Calculated properties

compound & space group & system & functional & cell volume per atom [Å³ per atom] & lab value \\
\hline
ZrSrGe$_{2}$O$_{7}$ & P2$_{1}$/c, #14 & - & r2SCAN+rVV10 & 14.1 & - \\
CoZnB$_{4}$C$_{16}$N$_{16}$ & P$\bar{3}$m1, #164 & - & r2SCAN+rVV10 & 14.8 & - \\
NiTa$_{5}$ & C2/m, #12 & - & r2SCAN meta-GGA & 16.9 & - \\
Co$_{7}$Ba$_{8}$O$_{21}$ & Cc, #9 & - & r2SCAN+U & 14.2 & Co7Ba8O21 (Fdd2): volume 13.84 Å³/atom (diffraction) \\
LiAlSe2 & I-42d & - & r2SCAN+rVV10 & 22.9 & - \\
RbCdHfF7 & Cmcm & - & r2SCAN meta-GGA & 16.0 & - \\
Pd$_{4}$RbAs$_{2}$ & Cmmm, #65 & - & r2SCAN meta-GGA & 21.1 & - \\
FeTh3Br3 & P21/m & - & r2SCAN+rVV10 & 29.7 & - \\
GaBe$_{2}$Ru$_{2}$ & P4/mbm, #127 & - & r2SCAN meta-GGA & 11.0 & - \\
ScSr$_{2}$KSi$_{2}$O$_{8}$ & P$\bar{3}$m1, #164 & - & r2SCAN meta-GGA & 13.5 & - \\
hexagonal diamond Si & P63/mmc & - & r2SCAN+rVV10 & 20.0 & Si (Fd-3m): volume 20.02 Å³/atom (300 K, diffraction) \\
WC-type HfS & P-6m2 & - & r2SCAN meta-GGA & 17.1 & - \\
Zr$_{2}$Mg & R$\bar{3}$m, #166 & - & r2SCAN meta-GGA & 23.5 & - \\
Fe$_{2}$Cs$_{4}$O$_{5}$ & C2/c, #15 & - & r2SCAN+U & 22.6 & - \\
Mn2FeSn3 & Cmmm & - & r2SCAN+rVV10 & 19.0 & - \\
kesterite SnBeCu$_{2}$Se$_{4}$ & - & - & HSE06+D3 & 20.7 & - \\
Ga$_{3}$CuAs$_{2}$Se$_{2}$ & P$\bar{4}$m2, #115 & - & r2SCAN+rVV10 & 22.0 & - \\
ZnMnGeO4 & Pnma & - & r2SCAN+U & 11.8 & - \\
InBi$_{2}$O$_{5}$ & Pnma, #62 & - & r2SCAN meta-GGA & 14.8 & - \\
AcSb & Fm$\bar{3}$m, #225 & - & r2SCAN+rVV10 & 38.8 & - \\
Sc$_{5}$SiSe$_{4}$ & I4/m, #87 & - & DFT (PBEsol) & 19.7 & - \\
Ag$_{3}$Pd$_{6}$Te & P2$_{1}$/m, #11 & - & r2SCAN meta-GGA & 16.4 & - \\
TiZr$_{8}$Y$_{7}$N$_{16}$ & P$\bar{1}$, #2 & non-spin-polarized & r2SCAN meta-GGA & 12.9 & - \\
epsilon-Bi$_{2}$O$_{3}$ & Pccn, #56 & - & r2SCAN meta-GGA & 18.2 & volume 17.62 Å³/atom (293 K, diffraction) \\
CrCa$_{8}$Ge$_{7}$O$_{24}$ & P$\bar{1}$, #2 & - & r2SCANh & 10.3 & - \\
CuRhHf$_{4}$ & P4/mmm, #123 & - & r2SCAN+rVV10 & 18.4 & - \\
PbSrO$_{2}$ & P2$_{1}$/m, #11 & - & r2SCAN meta-GGA & 20.6 & - \\
AuY$_{2}$S & Cmcm, #63 & - & r2SCAN meta-GGA & 22.8 & - \\
SnPtS & Pca2$_{1}$, #29 & - & r2SCAN meta-GGA & 19.5 & - \\
In$_{5}$Cu$_{2}$Ba & Immm, #71 & - & r2SCAN meta-GGA & 23.7 & - \\
AlAcO$_{3}$ & Pm$\bar{3}$m, #221 & - & HSE06 hybrid DFT & 11.4 & - \\
InCe$_{3}$ & Pm$\bar{3}$m, #221 & - & r2SCAN+rVV10 & 28.4 & - \\